crystal; space group; case; theory; remark; result; observed
Ga2TeSe; -; ultrathin sheet, +3% in-plane biaxial strain; DFT (LDA); -; computed minimum direct energy gap 1.175 eV; -
HfZr; R-3m, #166; -; SCAN; -; "electronic density of states near the Fermi level (within about 0.2 eV) 1.408 states/eV per atom; Fermi-surface average of vF 4.725 10⁵ m/s"; -
Ag4VF7; Cm; -; PBE+U; -; heat of formation -1.9 eV/atom; -
CuAu-ordered GaAlN2; -; (110)-plane biaxial strain: +3%, cell clamped out of plane; PBE+D3(BJ); -; computed bandgap 2.2 eV; -
W4Se7Te; Cm, #8; -; PBE+D3(BJ); -; "d_min(Te–first shell) 2.709 angstrom; longest Te bond length in the first coordination shell 2.710 angstrom"; -
SrPbTi2O6; I4mm, #107; -1.5% [001] uniaxial strain; DFT-PBEsol; doubtful; longest Ti bond length in the first coordination shell 2.097 angstrom; -
NbCoSi; P-62m, #189; -; DFT (LDA); doubtful: it includes the strain energy of another functional's geometry; heat of formation -0.7 eV/atom; -
PbSnS2; R-3m, #166; ε_biax = +1% in the (11-20) plane; PET-OMat-S (machine-learned potential); -; "strain-induced change in total energy 1.562 meV per atom; average in-plane normal stress (+ tensile, − compressive) 0.937 GPa"; -
Pb2ZrTiO6; I4mm, #107; -; hybrid DFT (HSE06); -; computed minimum direct energy gap 3.806 eV; -
HfTaC2; P4/mmm, #123; -; DFT-PBEsol; without LO-TO splitting; ω_max(Γ) 638 cm⁻¹; -
Ga5AlAs6; R3, #146; -; DFT-PBEsol; -; hole eff. mass (directional harmonic avg.) 0.111 m0; -
Sn3Si4Ge7; R3m, #160; -; PET-MAD-S 1.6 (machine-learned potential); -; atomic volume 24 A^3/atom; -
LaScO3; P3m1, #156; P = 8 GPa; hybrid DFT (HSE06); -; computed bandgap 5.2 eV; LaScO3 (Pnma) at ambient pressure: band gap 6.0 eV (onset of optical conductivity)
CdBe3Te4; P-43m, #215; -; SevenNet-l3i5 (machine-learned potential); -; heat of formation -0.4 eV/atom; -
C15 CaNi2; -; -; DFT (LDA); -; atomic volume 14 A^3/atom; -
Mn2PdZn; P4/mmm, #123; -; PET-OMat-S (machine-learned potential); -; heat of formation -0.1 eV/atom; -
Sc5Ga2N7; R-3m; -; MACE-MPA-0 (machine-learned potential); without LO-TO splitting; ω_max(Γ) 626 cm⁻¹; -
BiNbS2Se2; -; sheet, +4.5% biaxial strain in its plane; WC; -; computed bandgap 0.8 eV; -
NiClI; -; ultrathin sheet, +0.5% in-plane biaxial strain; DFT-PBEsol; -; net magnetic moment μ 0.7 μ_B/atom; -
VGe3; Pm-3n, #223; at the lattice parameters of NbGe3; DFT-PBE; -; "electronic density of states near the Fermi level (within about 0.2 eV) 0.612 states/eV per atom; DOS spin polarization near EF -2.63 %; largest local spin magnetic moment μ_spin 1.712 Bohr magnetons"; -
Sn2GeC5; Pmm2, #25; -; DFT-PBEsol; -; heat of formation 0.7 eV/atom; -
layered perovskite Rb2MnF4; -; ε_biax = +1.5% in the (001) plane; DFT-PBEsol; -; "a-axis lattice constant 4.276 angstrom; lattice parameter c 13.58 angstrom; ρ_calc 4.038 g/cc; mean nearest-neighbour distance 2.285 angstrom; d_min(Mn–first shell) 2.069 angstrom; longest Mn bond length in the first coordination shell 2.138 angstrom"; unstrained Rb2MnF4 (K2NiF4 type, I4/mmm): a = 4.229 Å (single crystal, 300 K, X-ray diffraction), density 3.987 g/cm³ (X-ray density)
In2SeS; Pmn21; +1.6% biaxial strain in the (001) plane, other dimensions held; DFT-PBE; doubtful; electron effective mass 0.50 m0; -
WMoS3Se; P3m1, #156; ε_biax = -1.5% in the (0001) plane; DFT-PBEsol; -; computed bandgap 0.7 eV; -